## Pb3Sr2BaSe5S (P1, #1)
HSE06 results
energy of formation: -1.42 eV/atom

## CsTlHgS2 (P2/c)
PBEsol results
energy of formation: -0.56 eV/atom

## Cd2CaNa2Te4 (C2/m, #12)
PBEsol+D3 results
remark: doubtful: it includes the strain energy of another functional's geometry
energy of formation: -0.82 eV/atom

## AlInNa2Se4 (I-4, #82)
PBEsol+D3(BJ) results
remark: doubtful: it relaxed to a cell whose proportions differ from the given one's by over 8%
energy of formation: -0.85 eV/atom

## Hg4Se3Te (Cm, #8)
PBEsol results
energy of formation: -0.18 eV/atom

## Cu2CdSiSe4 (I-42m, #121)
r2SCAN results
energy of formation: -0.47 eV/atom

## CsBiSTe (R3m)
LDA results
energy of formation: -0.73 eV/atom

## CaMgO2 (P3121)
r²SCAN+D3(BJ)-ATM results
energy of formation: -2.93 eV/atom

## InGeSb (R-3m, #166)
PET-OMAD-S (machine-learned potential) results
energy of formation: 0.08 eV/atom

## beta-Si3N4
r2SCAN results
energy of formation: -1.28 eV/atom
measured: formation enthalpy -828 kJ/mol (powder, 298.15 K, fluorine combustion calorimetry)

## InAlAg4Sc6 (I4/mmm, #139)
r²SCAN+rVV10 results
energy of formation: -0.37 eV/atom

## Mo3Cu2 (I4/mmm)
HSE06 results
energy of formation: 0.33 eV/atom

## Zr3MgC (Pm-3m, #221)
LDA results
energy of formation: -0.37 eV/atom

## InCu3 (Pm-3m, #221)
PET-MAD-S 1.6 (machine-learned potential) results
energy of formation: 0.02 eV/atom

## Ga2Pt2CaSr (P-3m1, #164)
PBEsol results
energy of formation: -0.81 eV/atom

## TiNb3C4 (Pm-3m)
PBEsol results
energy of formation: -0.74 eV/atom

## Al2Cu2SeS3 (C2, #5)
r2SCAN results
energy of formation: -0.93 eV/atom

## SrSiN2 (Cmce)
LAK results
remark: doubtful: it includes the strain energy of another functional's geometry
energy of formation: -1.36 eV/atom

## Ga2CaS3Se (P1, #1)
r2SCAN results
energy of formation: -1.25 eV/atom

## LiTa3O8 (Cm)
r²SCAN+D3(BJ)-ATM results
remark: doubtful: it includes the strain energy of another functional's geometry
energy of formation: -2.97 eV/atom

## CoNiZr4 (I422, #97)
WC results
remark: doubtful: it includes the strain energy of another functional's geometry
energy of formation: -0.32 eV/atom

## FeCuSb (P4/nmm, #129)
PBEsol results
energy of formation: 0.02 eV/atom

## Ca2P (I41/amd)
GAM results
energy of formation: -0.44 eV/atom

## Mg4CdS2Se3 (R3m, #160)
MACE-MPA-0+D3(BJ) (machine-learned potential) results
energy of formation: -1.19 eV/atom